Computed values

[r²SCAN] La2LuAl3O9 (space group Cmmm), at 6 GPa: hole effective mass (harmonic mean over directions) = 0.872 m_e
[LAK] La2ScAlO6 (space group P4/mbm) (remark: doubtful: it includes the strain energy of another functional's geometry): ΔE relative to the I4/m configuration = 17.80 meV per atom
[GGA-PBEsol] LuNbSe4, freestanding sheet: electronic DOS in a window of about ±0.2 eV centered on the Fermi energy = 0.153 states/eV per atom
[GGA-PBEsol] monoclinic Pt3NiGe2Si2 (space group Pm, monoclinic): electronic DOS in a window of about ±0.2 eV centered on the Fermi energy = 0.276 states/eV per atom
[GGA-PBEsol] trigonal CdZnS2 (space group P3m1, trigonal): stiffness matrix element C33 = 127.8 GPa, stiffness matrix element C44 = 19.97 GPa
[WC] orthorhombic HFeSe2 (space group Pnnm, orthorhombic): electronic DOS in a window of about ±0.2 eV centered on the Fermi energy = 0.567 states/eV per atom, DOS spin polarization near EF = -29.60 %, maximum local spin moment = 1.102 Bohr magnetons
[GGA-PBE] L12 Ag3In: electronic DOS in a window of about ±0.2 eV centered on the Fermi energy = 0.308 states/eV per atom, polycrystalline shear modulus in the Voigt-Reuss-Hill approximation = 20.97 GPa, Hill-averaged Young's modulus = 57.82 GPa, relative total energy (P-6m2 phase taken as zero) = -69.56 meV per atom, polycrystalline Poisson's ratio ν (Hill average) = 0.378, longitudinal sound velocity vl (polycrystalline) = 3.344 km/s; vs experiment: Ag3In (alloy, P63/mmc): Young's modulus 82.3 GPa (303 K, nanoindentation)
[HSE06@PBE] tetragonal Ga4Al2P3Sb3 (space group P-4m2, tetragonal), under uniaxial strain of +2.4% in the [110] direction: calculated E_gap = 0.8 eV
[PET-OMat-S (machine-learned potential)] cubic perovskite KMnF3, biaxially strained by +2% in the (001) plane: volume = 16 A^3/atom; vs experiment: unstrained KMnF3 (Pm-3m): volume 14.68 Å³/atom (240 K, diffraction)
[optB88-vdW] monoclinic TiSiO4 (space group C2, monoclinic), biaxially strained by +2% in the (010) plane (remark: doubtful): CBM effective mass = 2.07 m_e
[GGA-PBE] PbRuO3 (space group Pm-3m): N(EF) = 0.455 states/eV per atom, DOS spin polarization near EF = -12.87 %, polycrystalline shear modulus in the Voigt-Reuss-Hill approximation = 60.91 GPa, Hill-averaged Young's modulus = 162.4 GPa, stiffness matrix element C11 = 246.8 GPa, stiffness matrix element C12 = 119.9 GPa
[LDA] pyrochlore In2Ge2O7, biaxially strained by +2% in the (001) plane (remark: doubtful): hole effective mass (harmonic mean over directions) = 1.126 m_e
[GGA-PBEsol] monoclinic K2Sb4S7 (space group C2/c, monoclinic): E_form = -0.6 eV/atom
[revPBE+D3(BJ)] hexagonal Rb2Te (space group P63/mmc, hexagonal), at p = 6 GPa: volume = 33 A^3/atom
[GGA-PBE] hexagonal Ca3PBi (space group P-6m2, hexagonal), with the lattice vectors of Sr3PBi: avg. NN distance rNN = 3.071 angstrom, Ca-site bond distance averaged over the first neighbor shell = 2.970 angstrom
[GGA-PBE] Ge2SSe, freestanding sheet: frequency of the lowest Γ-point optical mode (negative values denote imaginary frequencies) = 76.68 cm^-1
[PET-OMat-S (machine-learned potential)] rhombohedral Mn2NiAuAs2 (space group R3m, rhombohedral) (remark: without LO-TO splitting): maximum zone-center phonon frequency (no LO-TO splitting) = 251 cm^-1
[PBE+U] orthorhombic CdMnTi2O6 (space group Pmc21, orthorhombic): lattice parameter along the a axis = 7.639 angstrom, b = 5.307 angstrom, c-axis length = 5.466 angstrom
[MACE-MPA-0 (machine-learned potential)] Al2PSb (space group R3m), +0.5% biaxial strain in the (0001) plane: E_strain = 0.502 meV per atom, average in-plane normal stress (+ tensile, − compressive) = 0.649 GPa
[revTPSS] BiScO3 (space group R-3c): volume = 13 A^3/atom; vs experiment: BiScO3 (C2): volume 13.73 Å³/atom (diffraction)
[AM05] rhombohedral PbTiO3 (space group R3m, rhombohedral): E_form = -2.4 eV/atom; vs experiment: PbTiO3 (macedonite, P4mm): formation enthalpy -2.4847 eV/atom (298.15 K)
[GGA-PBEsol] hexagonal GdCu5 (space group P6/mmm, hexagonal), under uniaxial strain of +1% in the [11-20] direction: average lateral strain = -0.327 %
[PET-OMat-S (machine-learned potential)] Hf2CrN3 (space group P-3m1) (remark: not the ground state; without LO-TO splitting): maximum zone-center phonon frequency (no LO-TO splitting) = 539 cm^-1
[LDA] trigonal MoReSSe3 (space group P3m1, trigonal), at p = 4 GPa: calculated E_gap = 0.0 eV